Calculated properties

When Sr (Fm-3m) is measured, the shear modulus is 6.03 GPa (α (A1), 298 K), the Young's modulus is 16 GPa (fcc), the Poisson's ratio is 0.28 (α (A1), 298 K), the C11 is 14.7 GPa (single crystal, 298 K) and the C12 is 9.9 GPa (single crystal, 298 K). revTPSS predicts that fcc Sr has a modulus of elasticity in shear (isotropic) of 6.34 GPa, an isotropic modulus of elasticity E of 16.0 GPa, a Poisson's ratio (polycrystalline average) of 0.263, a single-crystal elastic constant C11 of 14.4 GPa, a single-crystal elastic constant C12 of 9.7 GPa and a single-crystal elastic constant C13 of 9.7 GPa.
Experimentally, CaSnO3 (Pnma) has a shear modulus of 88 GPa (powder, ultrasonic interferometry). optB86b-vdW predicts that orthorhombic CaSnO3 has a modulus of elasticity in shear (isotropic) of 80.6 GPa, an isotropic modulus of elasticity E of 206 GPa, a Poisson's ratio (polycrystalline average) of 0.275, a single-crystal elastic constant C11 of 281 GPa, a single-crystal elastic constant C12 of 94.2 GPa and a single-crystal elastic constant C13 of 112 GPa.
When EuO (Fm-3m) is measured, the C11 is 192 GPa (78 K) and the C12 is 42.5 GPa (78 K). LDA gives EuO [Fm-3m] a modulus of elasticity in shear (isotropic) of 78.1 GPa, an isotropic modulus of elasticity E of 195 GPa, a Poisson's ratio (polycrystalline average) of 0.246, a single-crystal elastic constant C11 of 276 GPa, a single-crystal elastic constant C12 of 53.5 GPa and a single-crystal elastic constant C13 of 53.5 GPa.
r²SCAN+D3 gives pyrite-type RuO2 a modulus of elasticity in shear (isotropic) of 162 GPa, an isotropic modulus of elasticity E of 404 GPa, a Poisson's ratio (polycrystalline average) of 0.250, a single-crystal elastic constant C11 of 457 GPa, a single-crystal elastic constant C12 of 176 GPa and a single-crystal elastic constant C13 of 176 GPa.